DFT results

Task: estimate the PET-OMAD-S (machine-learned potential) result for 2H-niobium disulfide (remark: doubtful: it includes the strain energy of another functional's geometry).
Answer: energy difference ΔE with respect to the R3m phase 3.31 meV per atom

As measured, RhSn (P213) has a volume of 16.90 Å³/atom (diffraction).
Task: estimate the PET-MAD-S 1.6 (machine-learned potential) result for RhSn (space group P213).
Answer: mean atomic volume 17.1 A^3/atom